YbPd2Al3 (P6/mmm): calculated and measured properties

### Volume
| source | value | notes |
|---|---|---|
| DFT-r2SCAN | 17.61 Å³/atom | calculated |
| DFT-PBE | 18.01 Å³/atom | calculated |
| measured | 17.47 Å³/atom | 300 K, diffraction |
| measured | 17.38 Å³/atom | 140 K, diffraction |